Computed values

Experimentally, Y3Fe5O12 (Ia-3d) has a C44 of 76.5 GPa (garnet). r²SCAN+D3 gives Y3Fe5O12 (Ia-3d) an elastic modulus C33 of 272 GPa, an elastic modulus C44 of 74.8 GPa and an elastic modulus C66 of 74.8 GPa.

Experiment gives TmTe (Fm-3m) a C44 of 18.6 GPa (single crystal, 300 K). r²SCAN+U gives rock-salt TmTe (Fm-3m) (4f electrons in the valence) an elastic modulus C33 of 101 GPa, an elastic modulus C44 of 21.3 GPa and an elastic modulus C66 of 21.3 GPa.

OFR2 predicts that rock-salt MgS (Fm-3m) has an elastic modulus C33 of 160 GPa, an elastic modulus C44 of 57.6 GPa and an elastic modulus C66 of 57.6 GPa.

rev-vdW-DF2 predicts that ilmenite FeTiO₃ has an elastic modulus C33 of 251 GPa, an elastic modulus C44 of 35.9 GPa and an elastic modulus C66 of 75.6 GPa.

In the lab, ErVO4 (I41/amd) shows a C33 of 313 GPa (Brillouin scattering), a C44 of 50.1 GPa (Brillouin scattering) and a C66 of 17.7 GPa (Brillouin scattering). LAK gives zircon ErVO₄ an elastic modulus C33 of 323 GPa, an elastic modulus C44 of 49.1 GPa and an elastic modulus C66 of 21.3 GPa.

In experiments on Gd3Ga5O12 (Ia-3d), the C44 is 90.2 GPa (garnet, single crystal, 293 K). AM05 gives Gd₃Ga₅O₁₂ garnet an elastic modulus C33 of 263 GPa, an elastic modulus C44 of 83.8 GPa and an elastic modulus C66 of 83.8 GPa.

As measured, SrTiO3 (Pm-3m) has a C44 of 121.5 GPa (cubic, single crystal, 298 K, adiabatic). r²SCAN gives cubic SrTiO₃ an elastic modulus C33 of 353 GPa, an elastic modulus C44 of 122 GPa and an elastic modulus C66 of 122 GPa.

As measured, C (Fd-3m) has a C44 of 578 GPa (single crystal, 300 K). HSEsol predicts that diamond (C) has an elastic modulus C33 of 1150 GPa, an elastic modulus C44 of 618 GPa and an elastic modulus C66 of 618 GPa.

vdW-DF3-opt2 predicts that NbFeSb (F-43m) has an elastic modulus C33 of 324 GPa, an elastic modulus C44 of 66.7 GPa and an elastic modulus C66 of 66.7 GPa.

r²SCAN+D3 predicts that monoclinic InNbO₄ has an elastic modulus C33 of 297 GPa, an elastic modulus C44 of 70.0 GPa and an elastic modulus C66 of 63.2 GPa.

revTPSS predicts that NaCl-type CeS has an elastic modulus C33 of 260 GPa, an elastic modulus C44 of 28.7 GPa and an elastic modulus C66 of 28.7 GPa.

r²SCAN+D3 predicts that BaMn₂P₂ (I4/mmm, tetragonal) has an elastic modulus C33 of 93.7 GPa, an elastic modulus C44 of 32.2 GPa and an elastic modulus C66 of 44.1 GPa.

BEEF-vdW gives blue gold (AuIn₂) an elastic modulus C33 of 59.3 GPa, an elastic modulus C44 of 15.1 GPa and an elastic modulus C66 of 15.1 GPa.

In experiments on HfV2 (Fd-3m), the C44 is 17 GPa (Laves C15, 200 K). r²SCAN gives C15 HfV2 (Fd-3m) an elastic modulus C33 of 195 GPa, an elastic modulus C44 of 29.1 GPa and an elastic modulus C66 of 54.2 GPa.

When LiCl (Fm-3m) is measured, the C44 is 25 GPa (cubic, 298 K). r²SCANh gives B1 LiCl an elastic modulus C33 of 60.9 GPa, an elastic modulus C44 of 27.7 GPa and an elastic modulus C66 of 27.7 GPa.

Measurements on HfN (Fm-3m) find a C44 of 150 GPa (295 K, neutron scattering). AM05 gives B1 HfN an elastic modulus C33 of 648 GPa, an elastic modulus C44 of 121 GPa and an elastic modulus C66 of 121 GPa.

When MgF2 (P42/mnm) is measured, the C33 is 205.3 GPa (298 K, ultrasonic pulse superposition), the C44 is 56.7 GPa (298 K, ultrasonic pulse superposition) and the C66 is 97.8 GPa (single crystal, 298 K, ultrasonic pulse). OFR2 predicts that rutile MgF2 (P42/mnm) has an elastic modulus C33 of 203 GPa, an elastic modulus C44 of 55.7 GPa and an elastic modulus C66 of 101 GPa.

MS2 predicts that β-Ga2O3 (C2/m) has an elastic modulus C33 of 337 GPa, an elastic modulus C44 of 49.6 GPa and an elastic modulus C66 of 91.9 GPa.

r²SCAN+rVV10 predicts that tetragonal CsPb₂Br₅ has an elastic modulus C33 of 20.4 GPa, an elastic modulus C44 of 11.4 GPa and an elastic modulus C66 of 18.2 GPa.

revPBE+D3 gives Na₃Li(SO₄)₂·6H₂O (R3c, rhombohedral) an elastic modulus C33 of 55.1 GPa, an elastic modulus C44 of 14.5 GPa and an elastic modulus C66 of 16.4 GPa.

vdW-DF2 predicts that Cs₂W₃O₉(TeO₃) (P6₃, hexagonal) has an elastic modulus C33 of 48.9 GPa, an elastic modulus C44 of 18.7 GPa and an elastic modulus C66 of 38.1 GPa.

Experimentally, Ca5(PO4)3F (P63/m) has a C33 of 185 GPa (fluorapatite, single crystal, 298 K, natural Durango crystal, adiabatic, ultrasonic pulse superposition), a C44 of 42.8 GPa (by ultrasound, on a single crystal) and a C66 of 49.5 GPa (fluorapatite, sonic velocity). BLYP gives Ca5(PO4)3F (P63/m) an elastic modulus C33 of 159 GPa, an elastic modulus C44 of 29.4 GPa and an elastic modulus C66 of 42.7 GPa.

vdW-DF2 gives Mn2SiO4 (Pnma) an elastic modulus C33 of 217 GPa, an elastic modulus C44 of 34.5 GPa and an elastic modulus C66 of 9.4 GPa.

PBE+D3 gives LiGaO2 (Pna21) an elastic modulus C33 of 157 GPa, an elastic modulus C44 of 48.9 GPa and an elastic modulus C66 of 50.0 GPa.

revTPSS gives CeCu₂Si₂ (I4/mmm, tetragonal) an elastic modulus C33 of 213 GPa, an elastic modulus C44 of 102 GPa and an elastic modulus C66 of 79.3 GPa.

In experiments on CaMg(CO3)2 (R-3), the C33 is 113 GPa (dolomite, 298 K) and the C44 is 39.8 GPa (dolomite, 298 K). revPBE gives dolomite CaMg(CO₃)₂ an elastic modulus C33 of 98.6 GPa, an elastic modulus C44 of 32.8 GPa and an elastic modulus C66 of 57.3 GPa.

In experiments on CuBr (F-43m), the C44 is 14.7 GPa. optB88-vdW predicts that gamma-CuBr has an elastic modulus C33 of 53.5 GPa, an elastic modulus C44 of 15.4 GPa and an elastic modulus C66 of 15.4 GPa.

When Y3Ga5O12 (Ia-3d) is measured, the C44 is 95.52 GPa (garnet, single crystal). revPBE gives yttrium gallium garnet (Y₃Ga₅O₁₂) an elastic modulus C33 of 236 GPa, an elastic modulus C44 of 82.6 GPa and an elastic modulus C66 of 82.6 GPa.

optB88-vdW gives spinel Sn₃N₄ an elastic modulus C33 of 245 GPa, an elastic modulus C44 of 125 GPa and an elastic modulus C66 of 125 GPa.

AM05 predicts that Co₃O₄ (Fd-3m, cubic) has an elastic modulus C33 of 328 GPa, an elastic modulus C44 of 84.9 GPa and an elastic modulus C66 of 84.9 GPa.

PBE+D3 predicts that TbPO₄ (I4₁/amd, tetragonal) has an elastic modulus C33 of 356 GPa, an elastic modulus C44 of 70.5 GPa and an elastic modulus C66 of 15.4 GPa.

SCAN predicts that CsCl-type TmCd has an elastic modulus C33 of 91.4 GPa, an elastic modulus C44 of 52.2 GPa and an elastic modulus C66 of 52.2 GPa.